First-principles data

Compound  Space group  Method  Mean atomic volume [Å3/atom]  expt.
Sc2Ti6As3P  Amm2  r2SCAN  17  -
SiS$_{2}$  #14  rVV10  23  SiS2 (I-42d): volume 21.34 Å³/atom (diffraction)
V2Pd5  C2/c  PET-OMat-S (machine-learned potential)  15  -
Cd$_{8}$Zn$_{2}$SeS$_{7}$Te$_{2}$  #5  PBEsol  26  -
Sr4ZnHg3O8  R-3m  PBEsol  20  -
TaW$_{2}$Mo  #216  r²SCAN+SOC  16  -
VHg$_{2}$Ga  #123  r2SCAN  18  -
YIn$_{2}$Sc$_{3}$Pd$_{6}$  #71  PBEsol  18  -
Ta$_{5}$NbS$_{8}$  #6  PBEsol  19  -
Sr$_{2}$IrGaO$_{6}$  #12  PBEsol  12  -
Sc$_{3}$HfN$_{4}$  #65  PET-OMat-S (machine-learned potential)  12  -
Ti$_{3}$Ru  #63  SevenNet-0 (machine-learned potential)  16  -
PdTeO$_{3}$  #11  rVV10  16  -
GeC$_{2}$N$_{4}$  #224  MACE-MPA-0 (machine-learned potential)  24  -
Nb2VMo  F-43m  PBEsol  16  -
CsRbSr$_{2}$Cl$_{6}$  #65  r2SCAN  35  -
Mn$_{2}$Fe$_{5}$  #2  PET-OMat-S (machine-learned potential)  11  -
HfSeH$_{2}$  #166  MACE-MPA-0+D3(BJ) (machine-learned potential)  12  -
Cs$_{2}$GeF$_{2}$Br$_{3}$Cl  #42  PBEsol  31  -
WMoIrAg  #51  r2SCAN  15  -
CoNi$_{3}$Cu$_{6}$  #5  EAM (force field)  11  -
LaCoC  #14  PET-OMat-S (machine-learned potential)  16  -
TaIrSi  #62  r2SCAN  15  volume 14.64 Å³/atom (diffraction)
CsNa$_{2}$H$_{2}$F  #71  r2SCAN  19  -
Pd$_{2}$PtCu$_{2}$  #6  HSE06  14  -
ZnCd$_{5}$SnO$_{8}$  #71  SevenNet-l3i5 (machine-learned potential)  14  -
CaPt$_{3}$Al$_{2}$  #191  r2SCAN  18  -
SiTe$_{2}$  #72  r²SCAN+D3(BJ)  35  -
BeRuSi  Fmm2  r2SCAN  11  -
Ga$_{6}$In$_{2}$As$_{7}$Sb  #8  r2SCAN  25  -
Mg$_{4}$IrRh$_{3}$  #166  SevenNet-l3i5 (machine-learned potential)  15  -
Ag7PdAl  Imm2  MACE-MPA-0 (machine-learned potential)  17  -